Computed values

Task: estimate the CAM-B3LYP result for ZnHfO3 in R3c, #161.
Answer: theoretical lowest direct band-gap energy E_dir 8.549 eV

Task: estimate the GLLB-SC result for AsNO in Cc, #9 (in the unit cell of PNO).
Answer: theoretical lowest direct band-gap energy E_dir 5.605 eV

Task: estimate the HSE06 hybrid DFT result for kesterite CdCu2GeSe4.
Answer: theoretical lowest direct band-gap energy E_dir 1.067 eV and 50th-percentile optical transition energy 5.277 eV
In the lab, CdCu2GeSe4 (I-42m) shows a band gap of 1.29 eV (300 K).

Task: estimate the r2SCAN meta-GGA result for R-phase BiFeO3 (-2% biaxial strain parallel to (11-20)).
Answer: theoretical lowest direct band-gap energy E_dir 1.868 eV

Q: What does rev-vdW-DF2 give for ZnAs2F12 in P-1 (at 1.5 GPa)?
A: The theoretical lowest direct band-gap energy E_dir is 3.847 eV.

Task: estimate the HSE06 hybrid DFT result for Mg3Nb2O8 in C2/m (-3% uniaxial strain along [100]).
Answer: theoretical lowest direct band-gap energy E_dir 6.070 eV and 50th-percentile optical transition energy 10.03 eV

Q: What does HSE12 give for SrAg2SiTe3Se in P1, #1?
A: The theoretical lowest direct band-gap energy E_dir is 0.705 eV and the harmonic mean of the directional hole effective masses is 0.277 m_e.

Task: estimate the r2SCAN meta-GGA result for YIn2AlN4 in P4/mmm, #123.
Answer: theoretical lowest direct band-gap energy E_dir 0.808 eV

Q: What does CAM-B3LYP give for RuIn3 in P42/mnm (+2% biaxial strain in the (110) plane)?
A: The theoretical lowest direct band-gap energy E_dir is 3.227 eV.

Q: What does DFT-LDA give for RbCdCO3H in P-6m2, #187 (in the unit cell of KCdCO3H)?
A: The theoretical lowest direct band-gap energy E_dir is 1.077 eV.

Task: estimate the HSE06 hybrid DFT result for Cd3S2Te in P6_3mc, #186.
Answer: theoretical lowest direct band-gap energy E_dir 0.840 eV

Q: What does PBE0 give for Hg6S4SeTe in P3m1 (-2% uniaxial strain along [11-20]) (remark: doubtful)?
A: The theoretical lowest direct band-gap energy E_dir is 0.762 eV.